DFT results

LDA (VWN) run on ordered Ta1.5Nb0.5CN (space group Pmm2) finished: electronic DOS in a window of about ±0.2 eV centered on the Fermi energy = 0.531 states/eV per atom
rev-vdW-DF2 run on wurtzite indium(III) antimonide, +1.8% shear strain between [1-100] and [0001] finished: lowest zone-center optical phonon frequency (negative if imaginary) = 26.25 cm-1
HSE run on tetragonal rutile stannic oxide, +2% biaxial strain in the (100) plane (remark: without LO-TO splitting) finished: ω_max(Γ) = 759 cm-1; vs observed: unstrained SnO2 (rutile, P42/mnm): highest zone-centre phonon 779.2 cm⁻¹ (powder, Raman)
G0W0+BSE run on AlYLi2SeS3 (space group Pm) finished: refractive index at λ = 589 nm from the Bethe–Salpeter equation = 2.641
r²SCAN run on ordered Sc2S2Te0.5Se0.5 (space group Imm2) finished: formation enthalpy = -1.71 eV/atom
SevenNet-l3i5 (machine-learned potential) run on Pt2TiLaGe2 (space group P-3m1) finished: K_0 = 116 GPa
RPA@r2SCAN run on ZnSr2O3 (space group Immm) finished: formation enthalpy = -2.43 eV/atom
WC run on AlZr2N (space group R-3m), on the lattice of Zr2InN finished: electronic DOS in a window of about ±0.2 eV centered on the Fermi energy = 0.414 states/eV per atom, average Fermi velocity = 4.071 10⁵ m/s
WC run on ordered Mg0.5Hg0.5GeAs2 (space group I-4) finished: calculated electronic band gap = 0.00 eV
HSE06+BSE run on InB3N4 (space group P-43m), at 6 GPa finished: binding energy E_b of the lowest-energy direct exciton = 0.278 eV, refractive index at λ = 589 nm from the Bethe–Salpeter equation = 2.371
r²SCAN run on PdAuPtSn2 (space group P3m1) finished: density = 12.46 g cm⁻³, mean NN distance = 2.713 Å, cell parameter a = 4.455 Å, cell length c = 5.705 Å, mean Pt-site bond distance (CN = 11) = 2.891 Å
r²SCAN run on CdHgC4N4S4 (space group I-4) (remark: doubtful: two programs disagree under PBEsol) finished: cell length c = 4.242 Å; vs observed: a = 11.49, c = 4.25 Å (single crystal, X-ray diffraction)